Calculated properties

When W2V2Se3Te5 (P3m1) is calculated with DFT (LDA) (remark: doubtful: it includes the strain energy of another functional's geometry), the E_f is -0.35 eV atom⁻¹.
We ran DFT (PBEsol) on a sheet of TiVO4 (-0.75% in-plane uniaxial strain perpendicular to the shortest lattice vector) and found that its resulting in-plane strain in the transverse direction is 0.220 %.
When Na3NbS4 (I-43m) is calculated with DFT (PBE), the volume per atom is 23.3 A^3/atom.
We ran DFT (PBE) on GaScAl2O6 (R3) (ε_biax = +1.6% in the (11-20) plane, all other strains zero) and found that its calculated band gap is 4.10 eV.
We ran PBEsol+D3(BJ) on LaLuSe3 (P2_1/m) (remark: doubtful: it relaxed to a cell whose proportions differ from the given one's by over 8%) and found that its electron band mass is 0.57 m_e.
We ran r2SCAN+SOC on Li13Ge5 (P-3m1) (constrained to the Li13Sn5 lattice) and found that its density of electronic states g(E) within roughly 0.4 eV on either side of the Fermi level is 0.180 states/eV per atom.
When Cs2InBiCl6 (P4/mmm) (sheared by +3% between the [110] and [001] axes) is calculated with DFT (PBEsol), the average distance from each atom to its closest neighbor is 2.928 Å, the minimum first-shell distance around Cl is 2.708 Å and the distance from chlorine to the furthest atom in its first coordination sphere is 2.821 Å.
When wurtzite aluminum antimonide (+2.25% equibiaxial strain in (0001)) is calculated with HSE06@PBE, the calculated band gap is 1.21 eV. In the lab, unstrained AlSb (zincblende, F-43m) shows a band gap of 1.65 eV.
When ordered In0.5Al0.5O (R-3m) is calculated with DFT (r2SCAN), the volume per atom is 11.5 A^3/atom.
When Sc2YAlO6 (R3) is calculated with PBE0, the calculated band gap is 6.95 eV.
We ran DFT (PBE) on Ge2O3 (P2_1/c) and found that its E_f is -1.33 eV atom⁻¹.
When ordered W0.5Mo0.5Co3 (P-6m2) (+3% strain along [11-20], no Poisson relaxation) is calculated with DFT (PBE), the density of electronic states g(E) within roughly 0.2 eV on either side of the Fermi level is 0.713 states/eV per atom, the spin polarisation near the Fermi level is -21.39 %, the largest local spin magnetic moment μ_spin is 0.409 μ_B and the σ (uniaxial, tension positive) is 12.32 GPa.
When CdPbSSe (R3m) (-0.8% equibiaxial strain in (0001)) is calculated with DFT (PBEsol), the strain-induced change in total energy is 0.971 meV per atom and the mean biaxial stress (tension positive) is -0.747 GPa.
When chalcopyrite CuAlS2 (I-42d) (+1% uniaxial strain along [100]) is calculated with SevenNet-l3i5 (machine-learned potential), the volume per atom is 18.8 A^3/atom. As measured, unstrained CuAlS2 (I-42d) has a volume of 18.38 Å³/atom (diffraction).
When Mg3CdZn2Te6 (P3m1) is calculated with MS2 (remark: doubtful: it includes the strain energy of another functional's geometry), the E_f is -0.65 eV atom⁻¹.
We ran DFT (r2SCAN) on Ca3CrFeO6 (R-3c) and found that its total magnetic moment per atom is 0.18 μB per atom.
We ran DFT (LDA) on a sheet of tin monosulfide (+1.6% uniaxial strain along the shortest lattice vector) and found that its strain-induced change in total energy is 0.900 meV per atom and its σ_2D (uniaxial, tensile positive) is 0.457 N/m.
When carbon (Fd-3m) is calculated with GW (G0W0 from PBE), the calculated band gap is 5.49 eV. Experiment gives it a band gap of 5.45 eV (diamond, 298 K).
We ran DFT (PBE) on TiTaSiGe (Pmmm) (-2% equibiaxial strain in (010)) and found that its calculated band gap is 0.00 eV.
We ran HSE06+D3(BJ) on YSc2GaN4 (R3m) (constrained to the YSc2InN4 lattice) and found that its calculated band gap is 1.68 eV.
When hexagonal tungsten disilicide is calculated with DFT (PBE), the E_f is -0.26 eV atom⁻¹. In experiments on WSi2 (MoSi2-type, C11b, I4/mmm), the formation enthalpy is -92 kJ/mol, or -0.318 eV/atom (298 K).
When pyrochlore-type lanthanum zirconate (+4.5% strain along [001], no Poisson relaxation) is calculated with hybrid DFT (HSE06), the calculated minimum direct band gap is 5.489 eV.
We ran DFT (r2SCAN) on AlGaHfMoO8 (Cm) and found that its a is 12.47 Å, its unit-cell parameter b is 3.804 Å, its unit-cell parameter c is 6.493 Å, its ρ_calc is 5.644 g/cm³, its average distance from each atom to its closest neighbor is 1.848 Å and its angle β between the conventional lattice vectors a and c is 107.5 °.
We ran DFT (LDA) on IrNiGeSi (Pmc2_1) (under uniaxial strain of +1.2% in the [001] direction) (remark: doubtful) and found that its strain-induced change in total energy is 1.432 meV per atom.
When PdPb2 (I4/mcm) (at p = 1 GPa) is calculated with DFT (PBEsol), the a is 6.850 Å, the unit-cell parameter c is 5.792 Å, the ρ_calc is 12.73 g/cm³, the average distance from each atom to its closest neighbor is 2.930 Å, the minimum first-shell distance around Pd is 2.896 Å and the distance from palladium to the furthest atom in its first coordination sphere is 2.947 Å. In experiments on PdPb2 (I4/mcm) at ambient pressure, a = 6.863, c = 5.84 Å (powder XRD).
We ran DFT (PBE) on a sheet of tantalum ditelluride (remark: without LO-TO splitting) and found that its ω_max(Γ) is 216 cm⁻¹.
When MoVTe4 (P-6m2) (-1.5% biaxial strain in the (0001) plane) is calculated with rev-vdW-DF2, the volume per atom is 24.7 A^3/atom.
We ran DFT (PBEsol) on Na2S (Fm-3m) (at 4 GPa) and found that its volume per atom is 20.6 A^3/atom. In the lab, Na2S (Fm-3m) at ambient pressure shows a volume of 23.39 Å³/atom (diffraction).
When MgSnAs2 (R3m) (-3% uniaxial strain along [0001]) is calculated with DFT (PBEsol), the strain-induced change in total energy is 4.549 meV per atom and the σ (uniaxial, tension positive) is -1.736 GPa.
When InAl5P6 (Cm) is calculated with DFT (LDA) (remark: doubtful), the electron band mass is 0.32 m_e.
We ran PBE0 on PbZnO2 (P4/nmm) (ε_biax = +3% in the (001) plane, all other strains zero) and found that its calculated minimum direct band gap is 2.532 eV.
When TiFe3O6 (R3) (+1% biaxial strain in the (0001) plane) is calculated with DFT (PBE), the (0001) out-of-plane strain is -0.958 %.